Co2Ir (C2/m); DFT-LDA; near-Fermi-level density of states (DOS, window half-width ≈ 0.2 eV): 1.458 states/eV per atom; spin polarisation of the electronic states near the Fermi level: 6.44 %; largest local spin magnetic moment μ_spin: 1.516 μ_B
AsPSr2Zn (P21/m), (100)-oriented surface, 7.0 Å thick; HISS; calculated bandgap energy: 1.33 eV
Ta2W (Cmcm), (001)-oriented surface, 9.2 Å thick; HISS; work function: 5.16 eV
Ag2FePd9 (P4/mmm), neutral interstitial hydrogen, 24-atom supercell; GGA-PBEsol; maximum host-atom displacement Δr_max: 0.028 Å
cobalt sulfarsenide (Pca21), (010)-oriented surface, 11.0 Å thick; r²SCAN; ionization potential: 5.06 eV
CaCs2I4 (I4/mmm), (100)-oriented surface, 15.1 Å thick; HSE; ionization potential: 6.08 eV
B2 WMo (Pm-3m); TM; near-Fermi-level density of states (DOS, window half-width ≈ 0.4 eV): 0.541 states/eV per atom
gallium(II) sulfide (R-3m), vanadium-on-sulfur substitution, V doping level: 25%; rVV10 (remark: doubtful: the moment doesn't fit the electron count, so bands are partly filled on this k-mesh); total spin moment m_s of the cell: 1.622 μ_B; largest local spin magnetic moment μ_spin: 1.397 μ_B
FeNbPtRu (Pmmm), neutral niobium-on-ruthenium antisite, vs. pure elements, 32 atoms/cell; r2SCAN-L (remark: doubtful: it includes the strain energy of another functional's geometry); ΔE_f: 0.63 eV
Na2O3Ti, (001)-oriented film, film thickness ~8 Å; r²SCAN; EA: 1.39 eV
WPd6Zn (P4/mmm), neutral W vacancy, 32-atom cell; r2SCAN+D3(BJ)-ATM; near-Fermi-level density of states (DOS, window half-width ≈ 0.4 eV): 0.659 states/eV per atom
GaRhSe3, neutral rhodium vacancy in a sheet, 20-atom supercell; SCAN; EA: 5.59 eV
Al2AsGa2Sb3 (Cm), neutral native gallium interstitial, vs. pure elements, 48 atoms/cell; GGA-PBEsol (remark: doubtful: it relaxed to a cell whose proportions differ from the given one's by over 8%); ΔE_f: 1.30 eV
Ag2Ca4GaIn (R-3m), zinc-on-gallium substitution, on 1 of 4 sublattice sites; optB88-vdW; near-Fermi-level density of states (DOS, window half-width ≈ 0.4 eV): 0.650 states/eV per atom
rhodium, (001)-oriented surface, 13.2 Å thick; GGA-PBEsol; surface energy γ: 2.75 J m⁻²
Ag16Al15Sn (R3m); r²SCAN; unit cell dimension a: 5.909 Å; cell parameter along the c axis: 53.38 Å
Ir2NpSi2 (P4/nmm); GGA-PBEsol (remark: not the ground state); magnetization M: 0.69 μB/atom
hcp Ca (P63/mmc), (0001) surface, 19.2 Å film; optB86b-vdW (remark: doubtful: it includes the strain energy of another functional's geometry); surface energy γ: 0.54 J m⁻²
Ag6O8Zn (Fm-3m); MACE-MPA-0 (machine-learned potential); average volume per atom: 16.2 Å3/atom
MnPZr (Pnma), (010)-oriented surface, 3.6 Å thick; GGA-PBEsol; surface energy γ: 2.52 J m⁻²
MnPt2Ta (I4/mmm), (100)-oriented surface, 7.7 Å thick; HSE; work function: 4.53 eV
CuNiTe (P4/nmm), (001)-oriented surface, 17.3 Å thick; PBEsol+DMFT; max. long-lived d moment (PM state): 0.097 μ_B; max. instantaneous d moment: 0.941 μ_B; quasiparticle mass enhancement 1/Z: 1.288
B1 silver fluoride, (001)-oriented surface, 12.2 Å thick; DFT-LDA; calculated bandgap energy: 0.00 eV; vs experiment: bulk AgF (rocksalt, Fm-3m): band gap 2.8 eV (indirect)
red lead (Pbam); r2SCAN+rVV10; calculated largest eigenvalue gap in the neighborhood of the Fermi level: 1.264 eV; calculated gap between the highest occupied and lowest unoccupied levels: 1.264 eV; vs experiment: Pb3O4 (red lead, P42/mbc): band gap 2.14 eV
In2Al3As3Sb2 (I-4m2); PBE0; calculated bandgap energy: 1.87 eV
O8Pb2TeU (P21/c); GGA-PBEsol; average volume per atom: 14.8 Å3/atom; vs experiment: volume 14.77 Å³/atom (296 K, diffraction)
H2ILa (R-3m), 2D form, 1L; rVV10; ionization potential: 6.24 eV
Au3Sn2Sr (P-1), neutral tin vacancy (8-fold site), 24-atom supercell; r²SCAN; near-Fermi-level density of states (DOS, window half-width ≈ 0.4 eV): 0.327 states/eV per atom
Bi2I2STe (Pm); PET-OMat-S+D3(BJ) (machine-learned potential); ΔH_f: -0.54 eV/atom
Mg3Au2In (Pmc21); HSE; near-Fermi-level density of states (DOS, window half-width ≈ 0.4 eV): 0.253 states/eV per atom
Si2WZr2 (P4/mbm), neutral tungsten vacancy, 30-atom supercell; GGA-PBEsol; near-Fermi-level density of states (DOS, window half-width ≈ 0.4 eV): 0.415 states/eV per atom
LaCoO3 (Pnma), (100) surface, 8.0 Å film; r²SCAN; nearest-neighbor distance averaged over all atoms: 1.980 Å; vertical distance between the film's topmost and bottommost nuclei: 7.521 Å; closest atom–atom distance: 1.833 Å